Calculated properties

crystal  symmetry  system  theory  atomic volume [Å³/atom]  lab value
Ba2In5Al3  P-4m2  +1.5% biaxial strain in the (001) plane  MACE-MPA-0 (machine-learned potential)  28.6  -
NiAs-type IrSn  P63/mmc  +1.5% biaxial strain in the (11-20) plane  LDA  19.2  unstrained IrSn (P63/mmc): volume = 19.05 Å³/atom (diffraction)